{"compound": "RbTlCa2F6", "space_group": "Fm-3m, no. 225", "method": "r²SCAN0", "calculated least direct gap [eV]": 7.83, "density [g/cm³]": 4.60, "energy above competing phases [meV/atom]": 25}
{"compound": "BaBe2N2", "space_group": "I4/mcm, no. 140", "method": "r²SCANh", "calculated least direct gap [eV]": 2.29, "density [g/cm³]": 4.55}
{"compound": "BaZr(BO3)2", "space_group": "R-3c, no. 167", "method": "HSE06 hybrid DFT", "calculated least direct gap [eV]": 6.15, "density [g/cm³]": 4.36, "energy above competing phases [meV/atom]": -26}
{"compound": "AlOF", "space_group": "P21/c, no. 14", "system": "spin-restricted", "method": "HSE06+D3", "calculated least direct gap [eV]": 7.66, "density [g/cm³]": 3.66}
{"compound": "ilmenite-type ZnGeO3", "space_group": "R-3, no. 148", "method": "HSE06 hybrid DFT", "calculated least direct gap [eV]": 4.61}
{"compound": "LuUCl8", "space_group": "I-4, no. 82", "method": "r²SCAN+U", "calculated least direct gap [eV]": 0.99}
{"compound": "Rb3V2Cl7", "space_group": "Cmmm", "method": "r²SCAN+rVV10", "calculated least direct gap [eV]": 2.62}
{"compound": "Cs2AgIBr2", "space_group": "Pnma, no. 62", "method": "HSEsol", "calculated least direct gap [eV]": 3.89, "calculated band gap with spin-orbit coupling [eV]": 3.68, "density [g/cm³]": 4.57, "energy above competing phases [meV/atom]": -12, "observed": "band gap = 3.53 eV (powder, UV-vis absorption), optical gap = 3.53 eV (powder, UV-vis spectrum)"}
{"compound": "CoO(OH)", "space_group": "R3m, no. 160", "method": "r²SCAN+U+rVV10", "calculated least direct gap [eV]": 2.84}
{"compound": "1T-VCl2", "space_group": "P-3m1, no. 164", "method": "HSE06 hybrid DFT", "calculated least direct gap [eV]": 4.33}
{"compound": "Cs3Ba2SbBr4", "space_group": "R-3m, no. 166", "method": "r²SCAN+rVV10", "calculated least direct gap [eV]": 1.31}
{"compound": "CaMn2O4", "space_group": "Cmcm", "method": "r²SCAN+rVV10", "calculated least direct gap [eV]": 1.07}
{"compound": "NaMnO2", "space_group": "Cmc21, no. 36", "method": "DFT (PBEsol)", "calculated least direct gap [eV]": 1.54}
{"compound": "cubic perovskite AgZnF3", "method": "HSE06 hybrid DFT", "calculated least direct gap [eV]": 4.53, "density [g/cm³]": 5.85, "energy above competing phases [meV/atom]": 27}
{"compound": "LaSc(BO3)2", "space_group": "C2", "method": "HSE06 hybrid DFT", "calculated least direct gap [eV]": 6.39}
{"compound": "HgSnF6", "space_group": "R-3, no. 148", "method": "HSE06 hybrid DFT", "calculated least direct gap [eV]": 4.51}
{"compound": "Cd(OH)2", "space_group": "Fdd2", "method": "r²SCAN+D4", "calculated least direct gap [eV]": 3.10}
{"compound": "MnAl2O4 spinel", "space_group": "Fd-3m, no. 227", "method": "r²SCAN+U", "calculated least direct gap [eV]": 3.69}
{"compound": "TlCoCl3", "space_group": "Pnma", "method": "HSE06 hybrid DFT", "calculated least direct gap [eV]": 3.43, "density [g/cm³]": 5.11}
{"compound": "Rb7O2F3", "space_group": "C2/m, no. 12", "system": "spin-restricted", "method": "r²SCAN+rVV10", "calculated least direct gap [eV]": 1.11}
{"compound": "AgCu2TaSe4", "space_group": "P-42m, no. 111", "method": "HSE06 hybrid DFT", "calculated least direct gap [eV]": 2.98}
{"compound": "wurtzite SiC", "method": "r2SCAN meta-GGA", "calculated least direct gap [eV]": 4.47, "observed": "SiC (cubic, F-43m): smallest direct gap = 6.0 eV (300 K)"}
{"compound": "CaAlSiN3", "space_group": "Pc", "method": "HSE06 hybrid DFT", "calculated least direct gap [eV]": 4.96, "observed": "CaAlSiN3 (orthorhombic, Cmc21): band gap = 4.91 eV"}
{"compound": "Ba(OH)2·3H2O", "space_group": "Pm, no. 6", "method": "r2SCAN meta-GGA", "calculated least direct gap [eV]": 5.76}